La2BiAlO6 in P4/mmm, No. 123 by SevenNet-0 (machine-learned potential) (remark: without LO-TO splitting) => top zone-centre optical mode 728 cm^-1
A7 Sb, ε_biax = +2% in the (0001) plane, all other strains zero by DFT-LDA (remark: without LO-TO splitting) => top zone-centre optical mode 143 cm^-1; vs observed: unstrained Sb (R-3m): highest zone-centre phonon = 155.8 cm⁻¹ (single crystal, 7 K, femtosecond pump-probe reflectivity)
MoSiC2 in P3m1, +3% biaxial strain in the (10-10) plane, other dimensions held by PET-MAD-S 1.6 (machine-learned potential) (remark: without LO-TO splitting) => top zone-centre optical mode 734 cm^-1
B2 MgPd by DFT-LDA (remark: without LO-TO splitting) => top zone-centre optical mode 255 cm^-1
wurtzite CdSe in P63mc, +1.6% biaxial strain in the (0001) plane, other dimensions held by GGA-PBEsol (remark: without LO-TO splitting) => top zone-centre optical mode 177 cm^-1
ordered Mg0.5Zn0.5S0.625Se0.375 in R3m, No. 160 by SevenNet-0 (machine-learned potential) (remark: without LO-TO splitting) => top zone-centre optical mode 340 cm^-1
VPtSi in F-43m, on the lattice of VCoSi by GGA-PBEsol (remark: without LO-TO splitting) => top zone-centre optical mode 425 cm^-1
WC-type NbN in P-6m2, +2.25% biaxial strain in the (0001) plane by GGA-PBEsol (remark: without LO-TO splitting) => top zone-centre optical mode 521 cm^-1
ZnO in F-43m by MACE-MPA-0 (machine-learned potential) (remark: without LO-TO splitting) => top zone-centre optical mode 355 cm^-1; vs observed: ZnO (P63mc): highest zone-centre phonon = 551.7 cm⁻¹ (single crystal, 10 K, inelastic neutron scattering)
zinc-blende GaN, +1.2% (110) biaxial strain by GGA-PBEsol (remark: without LO-TO splitting) => top zone-centre optical mode 526 cm^-1; vs observed: unstrained GaN (F-43m): highest zone-centre phonon = 552 cm⁻¹
AgP2 in P21/c, No. 14, +4.5% [001]/[010] shear strain by PW91 (remark: without LO-TO splitting) => top zone-centre optical mode 457 cm^-1
1T-NiTe2, -2% (0001) biaxial strain by DFT-LDA (remark: without LO-TO splitting) => top zone-centre optical mode 233 cm^-1
Ge5C in P-62m, No. 189 by MACE-MPA-0 (machine-learned potential) (remark: without LO-TO splitting) => top zone-centre optical mode 739 cm^-1
zinc-blende InP, -3% [110] uniaxial strain by PBE+D3(BJ) (remark: without LO-TO splitting) => top zone-centre optical mode 305 cm^-1; vs observed: unstrained InP (zinc blende (B3), F-43m): highest zone-centre phonon = 306.9 cm⁻¹ (confocal micro-Raman)
AuCuV2Se4 in P-6m2, No. 187 by PET-OMat-S (machine-learned potential) (remark: without LO-TO splitting) => top zone-centre optical mode 359 cm^-1
rock-salt CsBr in Fm-3m, at 2 GPa by GGA-PBE (remark: without LO-TO splitting) => top zone-centre optical mode 89 cm^-1; vs observed: CsBr (Pm-3m) at ambient pressure: highest zone-centre phonon = 76.39 cm⁻¹ (measured phonon dispersion)
ordered W0.5Mo0.5S2, two-dimensional crystal, +1% equibiaxial in-plane strain by GGA-PBE (remark: without LO-TO splitting) => top zone-centre optical mode 442 cm^-1
PtLiSi in F-43m by GGA-PBEsol (remark: without LO-TO splitting) => top zone-centre optical mode 433 cm^-1
NaI in Fm-3m, No. 225, -1.5% [111] uniaxial strain by PBE+D3 (remark: without LO-TO splitting) => top zone-centre optical mode 127 cm^-1; vs observed: NaI (Fm-3m): highest zone-centre phonon = 115 cm⁻¹ (film, far-infrared transmission)
ordered Ta0.5Nb0.5P in Imm2, No. 44 by MACE-MPA-0 (machine-learned potential) (remark: without LO-TO splitting) => top zone-centre optical mode 309 cm^-1
ordered Sn0.5Ge0.5S0.5Se1.5 in P3m1, No. 156 by PET-OMat-S+D3(BJ) (machine-learned potential) (remark: without LO-TO splitting) => top zone-centre optical mode 326 cm^-1
InNbC2 in P63mc, No. 186 by GGA-PBE (remark: without LO-TO splitting) => top zone-centre optical mode 817 cm^-1
MoAl in Cmmm, No. 65, +1.5% [100] uniaxial strain by r²SCAN (remark: without LO-TO splitting) => top zone-centre optical mode 364 cm^-1
CdZnS2 in P-4m2, -4.5% uniaxial strain along [100] by MACE-MPA-0 (machine-learned potential) (remark: without LO-TO splitting) => top zone-centre optical mode 301 cm^-1
NaAlSi in P4/nmm by PET-MAD-S 1.6 (machine-learned potential) (remark: without LO-TO splitting) => top zone-centre optical mode 400 cm^-1
Al3P2As in P3m1, No. 156 by DFT-LDA (remark: without LO-TO splitting) => top zone-centre optical mode 440 cm^-1
Zn3InAlO6 in R3m, No. 160, +1% [0001] uniaxial strain by r²SCAN (remark: without LO-TO splitting) => top zone-centre optical mode 684 cm^-1
Pd3Rh3SbBi5 in Cm by MACE-MPA-0 (machine-learned potential) (remark: without LO-TO splitting) => top zone-centre optical mode 157 cm^-1
ordered InSe0.25S0.75 in Pm, No. 6 by PET-MAD-S 1.6 (machine-learned potential) (remark: doubtful: it relaxed to a cell whose proportions differ from the given one's by over 8%; without LO-TO splitting) => top zone-centre optical mode 327 cm^-1
YSc2N3 in Cmcm, No. 63, ε = -2.25% along [010], all other strain components zero by GGA-PBE (remark: without LO-TO splitting) => top zone-centre optical mode 620 cm^-1
Pt5CoSi2Ge in Amm2, No. 38 by PET-OMat-S (machine-learned potential) (remark: without LO-TO splitting) => top zone-centre optical mode 409 cm^-1
1T-PtSe2, +2.4% (0001) biaxial strain by PBE+D3(BJ) (remark: without LO-TO splitting) => top zone-centre optical mode 210 cm^-1